DFT results

Compound & Space group & Case & Method & Remark & Highest-frequency Γ mode without LO–TO splitting [cm-1] & experiment \\
\hline
rhombohedral Pb$_{4}$S$_{3}$Te & #160 & - & r2SCAN & without LO-TO splitting & 249 & - \\
orthorhombic Pb$_{2}$Mg$_{2}$S$_{3}$Se & #25 & - & r2SCAN & without LO-TO splitting & 339 & - \\
rhombohedral ZrS$_{2}$ & #166 & P = 2 GPa & HSE06+D3(BJ) & without LO-TO splitting & 351 & ZrS2 (P-3m1) at ambient pressure: highest zone-centre phonon = 335 cm⁻¹ (Raman at room temperature) \\
R-Nb$_{2}$O$_{5}$ & #12 & - & PBEsol & without LO-TO splitting & 813 & highest zone-centre phonon = 995 cm⁻¹ (N, 298 K) \\